Computed values

Within DFT-r2SCAN, Hf2TiGeO8 (P2, monoclinic) (uniaxial strain ε = -1.5% along [001]) is found to have a unit cell dimension a of 5.430 Å, a unit cell dimension b of 5.468 Å, a c of 5.605 Å, a volumetric mass density of 6.809 g/cm³, an average nearest-neighbor distance of 1.930 Å and a distance from hafnium to the closest atom in its first coordination shell of 2.032 Å. MoReSe4 (P-6m2, hexagonal) (3 GPa) was studied in PBE+D3(BJ), where its unit cell dimension a equals 3.214 Å, its c equals 12.35 Å, its volumetric mass density equals 8.991 g/cm³, its average nearest-neighbor distance equals 2.515 Å, its distance from selenium to the closest atom in its first coordination shell equals 2.511 Å and its longest center-to-vertex distance in the Se coordination polyhedron equals 2.519 Å. BaMnPbBi (Imm2, orthorhombic) (uniaxial strain ε = +1.2% along [001]) was studied in DFT-PBE, where its unit cell dimension a equals 4.541 Å, its unit cell dimension b equals 4.636 Å, its c equals 25.19 Å, its volumetric mass density equals 7.620 g/cm³, its average nearest-neighbor distance equals 3.126 Å and its distance from barium to the closest atom in its first coordination shell equals 3.576 Å. Pb6SeS5 (C2/m) (-0.75% biaxial strain in the (010) plane) was studied in DFT-PBE, where its unit cell dimension a equals 7.346 Å, its unit cell dimension b equals 12.90 Å, its c equals 7.347 Å, its volumetric mass density equals 7.503 g/cm³, its average nearest-neighbor distance equals 2.984 Å and its distance from sulfur to the closest atom in its first coordination shell equals 2.943 Å. La3CI5 (P-1, triclinic) was studied in DFT-PBEsol, where its unit cell dimension a equals 7.898 Å, its unit cell dimension b equals 9.588 Å, its c equals 9.703 Å, its volumetric mass density equals 5.340 g/cm³ and its average nearest-neighbor distance equals 2.771 Å. As measured, it has a = 7.955 Å (diffraction, on the paper's own axes). Ta2O5 (Cmmm, orthorhombic) (-0.5% equibiaxial strain in (100)) was studied in DFT-r2SCAN, where its unit cell dimension a equals 3.858 Å, its unit cell dimension b equals 12.99 Å, its c equals 3.845 Å, its volumetric mass density equals 7.614 g/cm³, its average nearest-neighbor distance equals 1.933 Å and its distance from oxygen to the closest atom in its first coordination shell equals 1.899 Å. Experimentally, unstrained Ta2O5 (phase not stated) has a density of 7.93 g/cm³ (298 K). Within DFT-PBE, Si2CN4 (Aea2, orthorhombic) is found to have a unit cell dimension a of 5.528 Å, a unit cell dimension b of 14.01 Å, a c of 4.896 Å, a volumetric mass density of 2.176 g/cm³, an average nearest-neighbor distance of 1.500 Å and a distance from silicon to the closest atom in its first coordination shell of 1.698 Å. Measurements on it find a = 5.44, b = 13.58, c = 4.81 Å (powder, diffraction, on the paper's own axes). tetragonal ZrO2 (uniaxial strain ε = -1.2% along [001]) was studied in DFT-PBEsol, where its unit cell dimension a equals 3.592 Å, its c equals 5.114 Å, its volumetric mass density equals 6.203 g/cm³, its average nearest-neighbor distance equals 2.082 Å, its distance from zirconium to the closest atom in its first coordination shell equals 2.082 Å and its longest center-to-vertex distance in the Zr coordination polyhedron equals 2.082 Å. In experiments on unstrained ZrO2 (P42/nmc), a = 3.596, c = 5.177 Å (diffraction). In experiments on unstrained ZrO2 (tetragonal, P42/nmc), the density is 6.09 g/cm³ (ceramic, Y2O3-stabilised). Tb2Ni17Si8P (Fmmm, orthorhombic) was studied in DFT-PBE, where its unit cell dimension a equals 10.76 Å, its unit cell dimension b equals 11.22 Å and its c equals 11.44 Å. Within DFT-r2SCAN, Ag11CuSn4 (Fmm2, orthorhombic) (+1.5% equibiaxial strain in (010)) is found to have a unit cell dimension a of 9.694 Å, a unit cell dimension b of 11.71 Å, a c of 10.56 Å, a volumetric mass density of 9.556 g/cm³, an average nearest-neighbor distance of 2.900 Å and a distance from silver to the closest atom in its first coordination shell of 2.855 Å. Within DFT-PBEsol, In2GaAlO6 (P-6m2, hexagonal) (uniaxial strain ε = +1.5% along [0001]) is found to have a unit cell dimension a of 3.279 Å, a c of 12.16 Å, a volumetric mass density of 6.193 g/cm³, an average nearest-neighbor distance of 1.973 Å, a distance from aluminum to the closest atom in its first coordination shell of 1.893 Å and a longest center-to-vertex distance in the Al coordination polyhedron of 1.894 Å. Within DFT-PBEsol, wurtzite BN (uniaxial strain ε = +2% along [0001]) is found to have a unit cell dimension a of 2.540 Å, a c of 4.289 Å, a volumetric mass density of 3.439 g/cm³, an average nearest-neighbor distance of 1.562 Å, a distance from nitrogen to the closest atom in its first coordination shell of 1.562 Å and a longest center-to-vertex distance in the N coordination polyhedron of 1.607 Å. Experiment gives unstrained BN (wurtzite, P63mc) a = 2.55 Å (300 K) and a density of 3.48 g/cm³ (300 K). SrBaTi2O6 (P4/mmm, tetragonal) (+2% equibiaxial strain in (001)) was studied in DFT-PBEsol, where its unit cell dimension a equals 4.010 Å, its c equals 7.764 Å, its volumetric mass density equals 5.542 g/cm³, its average nearest-neighbor distance equals 2.130 Å, its distance from barium to the closest atom in its first coordination shell equals 2.832 Å and its longest center-to-vertex distance in the Ba coordination polyhedron equals 2.836 Å. WMoS2Se2 (Pm, monoclinic) (+1% equibiaxial strain in (001)) was studied in r²SCAN+D3(BJ), where its unit cell dimension a equals 5.654 Å, its unit cell dimension b equals 3.266 Å, its c equals 12.70 Å, its volumetric mass density equals 7.106 g/cm³, its average nearest-neighbor distance equals 2.449 Å and its distance from molybdenum to the closest atom in its first coordination shell equals 2.412 Å. Within r²SCAN+D3(BJ), SnCl4 (P2/c, monoclinic) is found to have a unit cell dimension a of 6.306 Å, a unit cell dimension b of 7.192 Å, a c of 6.182 Å, a volumetric mass density of 3.257 g/cm³, an average nearest-neighbor distance of 2.396 Å and a lattice angle β of the conventional cell of 108.7 deg. V3PdCu3Mg (P4mm, tetragonal) (-1.2% equibiaxial strain in (001)) was studied in DFT-PBEsol, where its unit cell dimension a equals 3.721 Å, its c equals 7.588 Å, its volumetric mass density equals 7.496 g/cm³, its average nearest-neighbor distance equals 2.574 Å, its distance from magnesium to the closest atom in its first coordination shell equals 2.575 Å and its longest center-to-vertex distance in the Mg coordination polyhedron equals 2.800 Å. A free-standing 2D crystal of GaSe was studied in DFT-PBEsol, where its unit cell dimension a equals 3.752 Å, its average nearest-neighbor distance equals 2.455 Å, its thickness t measured between outermost atomic centres equals 4.810 Å, its distance from selenium to the closest atom in its first coordination shell equals 2.469 Å and its longest center-to-vertex distance in the Se coordination polyhedron equals 2.469 Å. AlBN2 (P3m1, trigonal) (4 GPa) was studied in DFT-PBEsol, where its unit cell dimension a equals 2.835 Å, its c equals 4.651 Å, its volumetric mass density equals 3.376 g/cm³, its average nearest-neighbor distance equals 1.634 Å, its distance from nitrogen to the closest atom in its first coordination shell equals 1.513 Å and its longest center-to-vertex distance in the N coordination polyhedron equals 1.882 Å. Pt2AgCu5 (Cmmm, orthorhombic) (+1.5% equibiaxial strain in (010)) was studied in DFT-PBEsol, where its unit cell dimension a equals 7.339 Å, its unit cell dimension b equals 7.427 Å, its c equals 3.845 Å, its volumetric mass density equals 12.93 g/cm³, its average nearest-neighbor distance equals 2.582 Å and its distance from silver to the closest atom in its first coordination shell equals 2.610 Å. NbWMo3 (Fmm2, orthorhombic) (+2% equibiaxial strain in (001)) was studied in DFT-PBEsol, where its unit cell dimension a equals 3.221 Å, its unit cell dimension b equals 4.561 Å, its c equals 21.94 Å, its volumetric mass density equals 11.63 g/cm³, its average nearest-neighbor distance equals 2.704 Å and its distance from molybdenum to the closest atom in its first coordination shell equals 2.686 Å. NbTiMoN3 (Amm2, orthorhombic) (+1.6% equibiaxial strain in (001)) was studied in DFT-r2SCAN, where its unit cell dimension a equals 2.851 Å, its unit cell dimension b equals 2.956 Å, its c equals 14.87 Å, its volumetric mass density equals 7.386 g/cm³, its average nearest-neighbor distance equals 2.178 Å and its distance from niobium to the closest atom in its first coordination shell equals 2.188 Å. ZrSi3O8 (P3, trigonal) was studied in DFT-PBE (remark: doubtful), where its unit cell dimension a equals 5.332 Å. Cd3Se2Te (Cmc21) (-2% biaxial strain in the (010) plane) was studied in DFT-PBEsol, where its unit cell dimension a equals 4.313 Å, its unit cell dimension b equals 22.40 Å, its c equals 7.311 Å, its volumetric mass density equals 5.855 g/cm³, its average nearest-neighbor distance equals 2.645 Å and its distance from cadmium to the closest atom in its first coordination shell equals 2.609 Å. A sheet of Sc2PCl2I was studied in DFT-PBEsol, where its unit cell dimension a equals 3.699 Å, its unit cell dimension b equals 7.214 Å, its average nearest-neighbor distance equals 2.573 Å, its thickness t measured between outermost atomic centres equals 8.670 Å, its distance from chlorine to the closest atom in its first coordination shell equals 2.513 Å and its longest center-to-vertex distance in the Cl coordination polyhedron equals 2.520 Å.